Calculated properties

1. YScCu (P4/nmm, tetragonal): DFT-r2SCAN lattice constant a 4.494 Å, lattice parameter c 6.736 Å
2. InAlS3 (Cmc21, orthorhombic), sheet, 2 monolayers: r2SCAN+rVV10 calculated energy gap 2.65 eV
3. Sc2RhGa8 (P4/mmm), neutral Ga vacancy (site 1 of 3), 33-atom cell, from the pure elements: DFT-HSE06 (remark: doubtful: it includes the strain energy of another functional's geometry) defect formation energy 0.77 eV
4. SnGe3Se3Te (R3m): DFT-r2SCAN lattice constant a 4.060 Å, lattice parameter c 43.55 Å
5. (110) TaNb2W3 surface (P4/mmm, tetragonal), 9.1-Å-thick slab: HSE03 calculated energy gap 0.00 eV
6. Hf2SnSe6, neutral Hf-on-Sn antisite in a sheet, 36-atom cell: DFT-r2SCAN E_vac − E_CBM 5.55 eV
7. MnGa4 (Im-3m): DFT-r2SCAN DOS within ~0.4 eV of EF 0.241 states/eV per atom, maximum local spin moment 1.947 μ_B; vs measured: ordered moment 0.8 μB (for Mn, at 1.5 K, by neutron powder diffraction, on a polycrystal)
8. W8Cr (I4/mmm): PET-OMat-S (machine-learned potential) Voigt–Reuss–Hill shear modulus 134.3 GPa, Young's modulus (Voigt–Reuss–Hill average) 348.2 GPa, C11 472.2 GPa, C12 191.9 GPa, C13 191.1 GPa, C33 473.6 GPa